Computed values

In experiments on FeSe (P4/nmm), the volume is 19.66 Å³/atom (295 K, diffraction). When FeSe (Cmme) is calculated with DFT (LDA), the V/N is 17.6 A^3/atom.
We ran PBE+U on Cr4Ru2O11 (C2/m) and found that its V/N is 11.0 A^3/atom.
We ran EAM (force field) on FeCo7 (Fmmm) and found that its V/N is 11.2 A^3/atom.
When GaAlTi2O6 (R3) (+1.5% biaxial strain parallel to (0001)) is calculated with PET-OMat-S (machine-learned potential), the V/N is 10.4 A^3/atom.
As measured, CuCl2 (C2/m) has a volume of 21.92 Å³/atom (diffraction). When CuCl2 (Fm-3m) is calculated with PBEsol+D3(BJ), the V/N is 17.8 A^3/atom.
When AlIn2P2Sb (Imm2) (-3% biaxial strain parallel to (001)) is calculated with WC, the V/N is 26.1 A^3/atom.
We ran Stillinger-Weber (force field) on CdZnSeTe (Pmm2) (-0.8% biaxial strain in the (100) plane) and found that its V/N is 27.8 A^3/atom.
In experiments on unstrained Se (P3121), the volume is 26.10 Å³/atom (diffraction). When trigonal Se (+1% [11-20] uniaxial strain) is calculated with PBE+D3(BJ) (remark: doubtful: it relaxed to a cell whose proportions differ from the given one's by over 8%), the V/N is 24.6 A^3/atom.